First-principles data

crystal & space group & system & method & remark & result & expt. \\
\hline
CdI2-type HfSe2 & - & isolated sheet, N = 4 layers & PBE+D3(BJ) & - & E_vac − E_VBM 5.44 eV & - \\
MoSTe & P-3m1 & neutral Mo vacancy (next to 6 S), 36-atom cell, from the pure elements & PBE+D3(BJ) & - & formation energy 5.92 eV & - \\
2H delafossite CuAlO2(11-20) surface & - & 4.3 Å thick film & PBE & - & EA 3.37 eV & - \\
anticotunnite Na2S & - & - & HSE06@PBE & - & calculated electronic band gap 3.23 eV & - \\
W2Mo3S3Se7 & Cm, monoclinic & neutral S_Mo center (next to 6 Se), 30-site supercell, all Δμ = 0 relative to the elemental phases & PET-OMat-S+D3(BJ) (machine-learned potential) & - & formation energy 4.38 eV & - \\
Sn2GeSeTe2 & P3m1, trigonal & neutral v_Sn center (next to 6 Te), 24-site supercell, all Δμ = 0 relative to the elemental phases & PBEsol & doubtful & formation energy 0.84 eV & - \\
MgH4ZnO4 & - & neutral v_O center (3-fold site) in a sheet, 20 atoms per supercell & PBE & - & thickness between the outermost atoms 4.020 Å; avg. 1NN radial relaxation around the defect (+ outward, − inward) -0.907 Å; largest displacement of a host atom 0.931 Å & - \\
NiSBr & Pmmn, orthorhombic & isolated sheet, N = 2 layers & optB88-vdW & - & WF 5.50 eV & - \\
MgSnCS & R3m, rhombohedral & - & MACE-MPA-0 (machine-learned potential) & - & enthalpy of formation 0.24 eV per atom & - \\
cubic BAs & F-43m, cubic & - & MACE-MPA-0 (machine-learned potential) & - & average volume per atom 13.9 Å^3/atom & volume 13.63 Å³/atom (diffraction) \\
Be2GaTi3 intermetallic & P-3m1, trigonal & - & PBE & doubtful: it includes the strain energy of another functional's geometry & energy of mixing ΔE_mix (reference states: BeTi and GaTi, both in space group Pm-3m) 8.417 meV/atom & - \\
Ge & P-3m1, trigonal & - & GFN1-xTB (tight binding) & - & calculated energy separation between the highest filled and lowest empty states 0.000 eV & - \\
Hf2TaS2Se4 & Cm & sheet, 1 layer & r2SCAN+rVV10 & - & WF 5.09 eV & - \\
Co5Pt4Pd intermetallic & P4/mmm, tetragonal & - & MACE-MPA-0 (machine-learned potential) & - & B0 223 GPa & - \\
GeSb2SeTe3 & R3m, rhombohedral & isolated sheet, layer number N = 1 & HSEsol & doubtful & E_vac − E_VBM 5.33 eV & - \\
α-Si3N4 & P31c & - & PBE+D3(BJ) & doubtful: it includes the strain energy of another functional's geometry & enthalpy of formation -1.21 eV per atom & formation enthalpy -828.9 kJ/mol (α) \\